Calculated properties

Within vdW-DF2, the (0001) face of MoV4 (No. 166) (slab thickness = 13.0 Å) (remark: doubtful: it includes the strain energy of another functional's geometry) is found to have a surface energy σ of 2.8 J m-2.
Within r²SCAN, the (11-20) face of NiCoRhIr (No. 160) (slab thickness = 7.9 Å) (remark: doubtful) is found to have an E_vac − EF of 4.5 eV.
Within B3LYP, Sb4SeTe5 (No. 10) is found to have a computed band-gap energy of 0.7 eV.
ZrSc5P6 (No. 12) was studied in r2SCAN+SOC (remark: doubtful: it includes the strain energy of another functional's geometry), where its formation energy from the elements equals -1.7 eV/atom.
Pb7BaSi4O16 (No. 6) was studied in r²SCAN, where its hole effective mass (harmonic mean over directions) equals 1.829 m_0.
Cd2SeTe (No. 129) was studied in r²SCAN, where its formation energy from the elements equals -0.5 eV/atom.
The (100) face of Sn2Au3Pd2 (No. 12) (slab thickness = 4.6 Å) was studied in DFT-LDA, where its E_vac − EF equals 4.7 eV.
Zr replacing Y (Zr_{Y}) (16-fold site) in Al7Zn2Y3 (No. 12) (1 out of 9) was studied in GGA-PBEsol, where its electronic density of states near the Fermi level (within about 0.4 eV) equals 0.384 states/eV per atom.
Experiment gives bulk Sr2V2O7 (P-1) a band gap of 2.97 eV (powder, UV-visible absorption edge). The (110) face of strontium pyrovanadate (Sr2V2O7) (No. 12) (slab thickness = 11.8 Å) was studied in HISS+SOC, where its computed minimum direct energy gap equals 5.883 eV.
Within optPBE-vdW, a neutral S-on-Ge antisite defect (S_{Ge}) in Sc6Ge2PS3 (No. 12) (36 atoms per supercell, pure elements as reference) (remark: doubtful: it includes the strain energy of another functional's geometry) is found to have a formation energy of -2.6 eV.
Pb replacing In (Pb_{In}) (site 2 of 2) in In3La9N2 (No. 164) (1 out of 6) was studied in AM05 (remark: doubtful: it includes the strain energy of another functional's geometry), where its substitution energy E_sub equals -0.3 eV.
A neutral Sc-on-Ga antisite defect (Sc_{Ga}) in GaPdSc (No. 187) (36 atoms per supercell) was studied in r²SCAN, where its average outward breathing displacement of the defect's nearest neighbours equals 0.038 Å and its displacement d_max of the most displaced host atom equals 0.248 Å.
The (101) face of AgNiCaGe (No. 129) (slab thickness = 11.0 Å) was studied in r²SCAN, where its avg. NN distance rNN equals 2.576 Å, its geometric slab thickness excluding atomic radii equals 9.803 Å and its smallest interatomic separation equals 2.267 Å.
In the lab, Na2NiFeF7 (Imma) shows an ordered moment of 4.93 μB (for Fe, 4.2 K, neutron powder diffraction). Na2NiFeF7 (Imma) was studied in HSEsol (remark: not the ground state), where its computed largest gap near EF equals 3.365 eV, its computed energy of the lowest unoccupied state relative to the highest occupied state equals 3.365 eV and its maximum spin magnetic moment on a single atom equals 4.264 μ_B.
Within DFT-LDA, the (001) surface of VMo2 (I4/mmm) (4.6 Å film) (remark: doubtful: it includes the strain energy of another functional's geometry) is found to have a surface energy σ of 4.0 J m-2.
The (10-10) face of Ni4Zr3Si2 (No. 189) (slab thickness = 16.3 Å) was studied in HSE, where its electronic density of states near the Fermi level (within about 0.2 eV) equals 0.630 states/eV per atom.
C replacing B (C_{B}) in FeW2B2 (No. 127) (1 out of 12) was studied in r²SCAN, where its substitution energy E_sub equals 2.2 eV.
CdMgSe2 (No. 8) was studied in MACE-MPA-0 (machine-learned potential), where its formation energy from the elements equals -0.9 eV/atom.
Within r2SCAN+D3(BJ), a neutral B interstitial (B_{i}) in In3Hf5 (No. 65) (Hf-rich limit, 32-atom supercell) is found to have a formation energy of -0.6 eV.
A (100) film of SrTeO4 (about 8 Å thick) was studied in HISS, where its CBM depth below vacuum equals 4.6 eV.
In4P2AsSb (I-4) was studied in HSE, where its computed largest gap near EF equals 0.788 eV and its computed energy of the lowest unoccupied state relative to the highest occupied state equals 0.788 eV.
Zr replacing Y (Zr_{Y}) (next to 3 As and 3 Te) in Y8As3Te4Se (No. 166) (1 out of 16) was studied in optPBE-vdW, where its electronic density of states near the Fermi level (within about 0.4 eV) equals 0.424 states/eV per atom.
NbV3Mo2Al2 (C2) was studied in PET-OMAD-S (machine-learned potential), where its formation energy from the elements equals -0.2 eV/atom.
CaPb2O2Cl2 (C2/m) was studied in rVV10 (remark: doubtful), where its hole effective mass (harmonic mean over directions) equals 3.757 m_0.
TaGe (No. 198) was studied in r²SCAN, where its V/N equals 17 Å³ per atom.
Within r2SCAN+rVV10, the (100) face of NiRh4 (No. 87) (slab thickness = 8.8 Å) is found to have a surface energy σ of 3.2 J m-2.
Within GAM, a neutral O interstitial (O_{i}) in NbTi4ZrN6 (No. 156) (48 atoms per supercell) is found to have an electronic density of states near the Fermi level (within about 0.4 eV) of 0.399 states/eV per atom.
Within r²SCAN, AlGa5As2Sb4 (No. 6) is found to have an a-axis lattice constant of 7.328 Å, a b-axis length of 4.238 Å, a lattice parameter c of 10.36 Å and a lattice parameter β (conventional cell) of 90.05 °.
Within r²SCAN, a (110) thin film of MgCa4Sr (~8 Å thick, indexed on the ordered crystal's axes) is found to have an electronic density of states near the Fermi level (within about 0.2 eV) of 1.057 states/eV per atom.
Within HSE, GaAl3AsP2Bi (No. 8) is found to have a computed band-gap energy of 0.8 eV.
Within HSE, the (001) face of InPt4 (No. 74) (slab thickness = 13.9 Å) (remark: doubtful: it includes the strain energy of another functional's geometry) is found to have a surface energy σ of 1.6 J m-2.
Cu2CrSe4 (I-42m) was studied in r2SCAN0, where its computed largest gap near EF equals 1.703 eV and its computed energy of the lowest unoccupied state relative to the highest occupied state equals 1.703 eV.